Calculated properties

intermetallic La2SrIn in P4/mmm; HISS+SOC (remark: without LO-TO splitting); highest phonon wavenumber at q = 0 (without LO–TO splitting): 111 cm⁻¹
Pt2Ni3 in R-3m; DFT-PBEsol (remark: without LO-TO splitting); highest phonon wavenumber at q = 0 (without LO–TO splitting): 281 cm⁻¹
Al4NAs2Bi in I-4; PET-OMAD-S (machine-learned potential) (remark: without LO-TO splitting); highest phonon wavenumber at q = 0 (without LO–TO splitting): 540 cm⁻¹
Hf3N (hafnium nitride) in P6_322; PET-OMat-S (machine-learned potential) (remark: without LO-TO splitting); highest phonon wavenumber at q = 0 (without LO–TO splitting): 525 cm⁻¹
ScSbNi2O6 in R3, (11-20) biaxial strain, ε = -1.5%; SevenNet-l3i5 (machine-learned potential) (remark: not the ground state; without LO-TO splitting); highest phonon wavenumber at q = 0 (without LO–TO splitting): 678 cm⁻¹; vs expt.: unstrained ScSbNi2O6 (R3): highest zone-centre phonon = 723 cm⁻¹ (polycrystal, unpolarised Raman)
Na2AgCl3 (sodium silver chloride) in Immm, under biaxial strain of +2% in the (001) plane, other dimensions fixed; DFT-r2SCAN (remark: without LO-TO splitting); highest phonon wavenumber at q = 0 (without LO–TO splitting): 169 cm⁻¹
HfPt2Au in I4/mmm; DFT-PBEsol (remark: without LO-TO splitting); highest phonon wavenumber at q = 0 (without LO–TO splitting): 150 cm⁻¹
rhombohedral moly disulfide; PET-MAD-S 1.6+D3(BJ) (machine-learned potential) (remark: without LO-TO splitting); highest phonon wavenumber at q = 0 (without LO–TO splitting): 439 cm⁻¹; vs expt.: MoS2 (P63/mmc): highest zone-centre phonon = 470 cm⁻¹ (300 K, infrared reflectivity)
BaSrF2Br2 in P4mm; DFT-r2SCAN (remark: without LO-TO splitting); highest phonon wavenumber at q = 0 (without LO–TO splitting): 278 cm⁻¹
intermetallic Ru2Cu2Zn3Cd in Fmmm; DFT-PBEsol (remark: without LO-TO splitting); highest phonon wavenumber at q = 0 (without LO–TO splitting): 289 cm⁻¹
W3Mo3Ru2 in P-4m2; PET-OMat-S (machine-learned potential) (remark: without LO-TO splitting); highest phonon wavenumber at q = 0 (without LO–TO splitting): 246 cm⁻¹
La2Hf2O7 in C2/m; DFT-r2SCAN (remark: without LO-TO splitting); highest phonon wavenumber at q = 0 (without LO–TO splitting): 798 cm⁻¹; vs expt.: La2Hf2O7 (pyrochlore, Fd-3m): highest zone-centre phonon = 755 cm⁻¹ (powder, highest Raman-active mode, F2g, Raman spectroscopy)